* tetragonal Ni3Pd (No. 123): EAM (force field) bulk modulus 156 GPa
* tetragonal rutile vanadium dioxide(001) surface, film thickness 5.7 Å: vdW-DF2 work function 5.2 eV [observed: VO2 (P21/c): work function 4.81 eV]
* trigonal SSe7TiZr3 (No. 156): LDA density of states within about 0.4 eV of the Fermi energy 0.223 states/eV per atom
* HfTiO4 (P-421m), (001) surface, 18.5 Å film: SevenNet-l3i5 (machine-learned potential) γ_surf 1.8 J/m^2
* orthorhombic BaCl2F2Sr (No. 74): SevenNet-l3i5+D3(BJ) (machine-learned potential) enthalpy of formation -3.4 eV per atom
* NaLiSrGeS4 (I-4): r2SCAN (remark: doubtful: the cell and its end members may not have kept one structure) ΔH_mix relative to Li2SrGeS4 (I-42m) and Na2SrGeS4 (I-42m) -4.952 meV atom⁻¹
* tetragonal N3NbTi2(001) surface (No. 139), film thickness 6.4 Å: rVV10 density of states within about 0.2 eV of the Fermi energy 0.409 states/eV per atom
* monoclinic ordered W0.5Mo0.5Te2 (No. 8): HSE06 calculated energy band gap 1.1 eV
* Si3GeSn2 (P3m1): rev-vdW-DF2 calculated energy band gap 0.0 eV
* tetragonal lithium hydroxide (No. 129): LDA calculated Eg (direct) 4.228 eV
* triclinic Pb7S5Te2 (No. 2), point defect Li_Pb (next to 5 S and 1 Te), site fraction 1/14: PBEsol calculated maximum gap around the Fermi energy 0.269 eV, calculated HOMO-LUMO energy gap ΔEHL 0.000 eV
* rock-salt rubidium fluoride: HSE06@PBE calculated maximum gap around the Fermi energy 7.766 eV, calculated HOMO-LUMO energy gap ΔEHL 7.766 eV [observed: optical gap 9.5 eV (lowest absorption peak)]
* monoclinic LaNbO8ScTa (No. 8): SevenNet-l3i5 (machine-learned potential) enthalpy of formation -3.1 eV per atom
* Al2O3 (R-3), Ce substituting for Al (site 2 of 3), 1 in 16: HSE06 calculated maximum gap around the Fermi energy 3.476 eV, calculated HOMO-LUMO energy gap ΔEHL 3.195 eV, total magnetic moment per cell 1 Bohr magnetons, maximum local spin moment 0.974 Bohr magnetons [observed: undoped Al2O3 (α, R-3c): band gap 8.8 eV (300 K)]
* InGaAl2Se2S4 (Pm): HSE06 (remark: doubtful: it includes the strain energy of another functional's geometry) ΔH_mix relative to InGaAl2Se6 (Pm) and InGaAl2S6 (Pm) 9.310 meV atom⁻¹
* monoclinic ordered ReSi0.5Ge0.5(100) surface (No. 4), film thickness 4.9 Å: PBEsol calculated energy band gap 0.0 eV
* FeAl (Pm-3m), (110) surface, 10.2 Å film: LDA work function 4.7 eV
* rhombohedral C2HfSi(11-20) surface (No. 160), film thickness 8.2 Å: PBEsol IP 3.8 eV
* trigonal GaIn2Se4 (No. 156): PBE+D3(BJ) enthalpy of formation -0.4 eV per atom
* hexagonal CRe2 (No. 194), point defect V_C^{×}, supercell of 24 atoms: PBE density of states within about 0.4 eV of the Fermi energy 0.388 states/eV per atom
* Cd3Hg2Te5 (R3m): WC (remark: doubtful: it includes the strain energy of another functional's geometry) enthalpy of formation -0.2 eV per atom
* monoclinic gallium(III) oxide(100) surface, film thickness 17.9 Å: SevenNet-l3i5 (machine-learned potential) γ_surf 0.4 J/m^2
* trigonal gallium(III) arsenide (No. 164), point defect Sn_Ga, site fraction 1/18: PBE density of states within about 0.4 eV of the Fermi energy 0.473 states/eV per atom
* rock-salt potassium fluoride(001) surface, film thickness 16.3 Å: SevenNet-l3i5+D3(BJ) (machine-learned potential) γ_surf 0.3 J/m^2
* CSTa2, (11-20) surface slab, approximately 8 Å thick, indexed in the ordered unit cell, with N on the outermost C sites: PBE density of states within about 0.2 eV of the Fermi energy 0.511 states/eV per atom
* TiNiCd (P-62m), Au substituting for Ni (next to 3 Cd, 2 Ni and 6 Ti), 11.1% Au: PBE density of states within about 0.4 eV of the Fermi energy 0.904 states/eV per atom
* monoclinic Ge2SeSnTe2 (No. 8): PBEsol calculated HOMO-LUMO energy gap ΔEHL 0.086 eV
* CdHf, (110) surface slab, slab thickness ca. 9 Å, Miller indices {100} in the underlying cubic lattice, Ga substitution at the outermost Cd positions: r2SCAN density of states within about 0.2 eV of the Fermi energy 0.753 states/eV per atom
* Ge3Si3N8 (C2), neutral N vacancy (site 4 of 4), 28-atom cell: HSE06 calculated maximum gap around the Fermi energy 1.195 eV, calculated HOMO-LUMO energy gap ΔEHL 0.832 eV, total magnetic moment per cell 0.998 Bohr magnetons, maximum local spin moment 0.244 Bohr magnetons
* orthorhombic AlGaO4Zn (No. 74): r2SCAN lattice parameter a 5.765 Å, b lattice parameter 5.845 Å, c-axis length 8.232 Å
* SbSe26 (C2): PBEsol lattice parameter a 12.63 Å, b lattice parameter 12.35 Å, c-axis length 8.643 Å
* Sc3InN4 (R-3m): PBE calculated Eg (direct) 1.644 eV